DFT results

Calculations on WMo$_5$ in Cmmm, no. 65 with optPBE-vdW yield a cell volume per atom of 16.0 Å³ per atom.
Calculations on SiSSe in Ima2 (+1% biaxial strain in the (010) plane) with r2SCAN+D3(BJ) yield a cell volume per atom of 26.6 Å³ per atom.
With MACE-MPA-0 (machine-learned potential), we obtain for CaPdGe in P6$_3$/mmc, no. 194 a cell volume per atom of 21.5 Å³ per atom.
Calculations on SrZnO$_2$ in P3$_1$21, no. 152 with SCAN+rVV10 yield a cell volume per atom of 15.1 Å³ per atom. When SrZnO2 (Pnma) is measured, the volume is 13.90 Å³/atom (diffraction).
With HSE06 hybrid DFT, we obtain for Ta$_2$HfW$_5$ in P$\bar{4}$m2, no. 115 a cell volume per atom of 16.8 Å³ per atom.
With MACE-MPA-0 (machine-learned potential), we obtain for ordered Al$_{0.5}$In$_{0.5}$P$_{0.25}$As$_{0.25}$Sb$_{0.5}$ in Cm, no. 8 (ε_[100] = -1%, uniaxial) a cell volume per atom of 28.4 Å³ per atom.
With EAM (force field), we obtain for FePtCu$_2$ in P4mm, no. 99 a cell volume per atom of 12.2 Å³ per atom.
Calculations on Nb$_4$SiCN$_2$ in Pmm2, no. 25 with rMS-RPBEl yield a cell volume per atom of 12.5 Å³ per atom.
With r2SCAN meta-GGA, we obtain for Ba3Hg2Cd2As4 in P-3m1 a cell volume per atom of 29.3 Å³ per atom.
With r2SCAN-L, we obtain for InPO$_2$ in R$\bar{3}$m, no. 166 a cell volume per atom of 14.1 Å³ per atom.
With DFT (PBEsol), we obtain for Ba$_4$SbICl$_4$ in Cm, no. 8 (ε_[010] = +1%, uniaxial) a cell volume per atom of 37.2 Å³ per atom.
With MS0, we obtain for K$_2$OsO$_2$BrCl$_3$ in Fmm2, no. 42 a cell volume per atom of 25.1 Å³ per atom.
Calculations on LuScZnIn in I4/mmm, no. 139 with PET-OMAD-S (machine-learned potential) yield a cell volume per atom of 21.0 Å³ per atom.
Calculations on NbPt$_2$Al in P4/mmm, no. 123 with SevenNet-0 (machine-learned potential) yield a cell volume per atom of 15.7 Å³ per atom.
With DFT (PBEsol), we obtain for AgCu$_2$PSe$_4$ in I$\bar{4}$2m, no. 121 a cell volume per atom of 21.2 Å³ per atom.
With WC, we obtain for ordered AlP$_{0.5}$Sb$_{0.5}$ in Pmc2$_1$, no. 26 (at 4 GPa) a cell volume per atom of 23.2 Å³ per atom.
With PET-OMAD-S (machine-learned potential), we obtain for chalcopyrite BeSiP$_2$ a cell volume per atom of 16.5 Å³ per atom.
With DFT (PBEsol), we obtain for Pt$_3$Mg$_2$Cu in P$\bar{3}$m1, no. 164 a cell volume per atom of 14.9 Å³ per atom.
With EAM (force field), we obtain for Au$_2$Ag$_5$ in C2/m, no. 12 a cell volume per atom of 16.9 Å³ per atom.
Calculations on CsZnP in P$\bar{6}$m2, no. 187 with MS1 yield a cell volume per atom of 28.6 Å³ per atom.
Calculations on ordered Cs$_{0.2}$K$_{0.8}$F in C2/m, no. 12 with r2SCAN meta-GGA yield a cell volume per atom of 20.4 Å³ per atom.
With BEEF-vdW, we obtain for NaGaSe$_2$ in P$\bar{3}$m1, no. 164 a cell volume per atom of 22.6 Å³ per atom.
With SevenNet-l3i5 (machine-learned potential), we obtain for Sr3Ti2SnO9 in P-3m1 (-3.6% uniaxial strain along [11-20]) a cell volume per atom of 12.6 Å³ per atom.
With rVV10, we obtain for SbN9 in R-3 (at 8 GPa) a cell volume per atom of 11.8 Å³ per atom.
With r2SCAN+rVV10, we obtain for Sn$_2$TaS$_3$Te$_3$ in P3m1, no. 156 a cell volume per atom of 26.1 Å³ per atom.
Calculations on LiNO3 in R32 with r2SCAN meta-GGA yield a cell volume per atom of 9.9 Å³ per atom.
Calculations on ordered Y$_2$Co$_2$In$_{0.5}$Ga$_{0.5}$ in C2/m, no. 12 with DFT (PBEsol) yield a cell volume per atom of 18.3 Å³ per atom.
With r2SCAN+D3(BJ)-ATM, we obtain for Sr$_2$PdPtSb$_2$ in Pc, no. 7 a cell volume per atom of 26.6 Å³ per atom.
With r2SCAN+SOC, we obtain for K2Pb2S3 in C2/m a cell volume per atom of 32.5 Å³ per atom.
With r2SCAN-L, we obtain for CaAg in Cmcm, no. 63 a cell volume per atom of 26.9 Å³ per atom. In the lab, it shows a volume of 27.05 Å³/atom (diffraction).
With vdW-DF-cx, we obtain for NaKSe in P4/nmm, no. 129 a cell volume per atom of 30.3 Å³ per atom. When NaKSe (Pnma) is measured, the volume is 28.00 Å³/atom (diffraction).
With MACE-MPA-0 (machine-learned potential), we obtain for ordered MgS$_{0.5}$Se$_{0.5}$ in R$\bar{3}$m, no. 166 ((0001) biaxial strain, ε = -3%) a cell volume per atom of 18.4 Å³ per atom.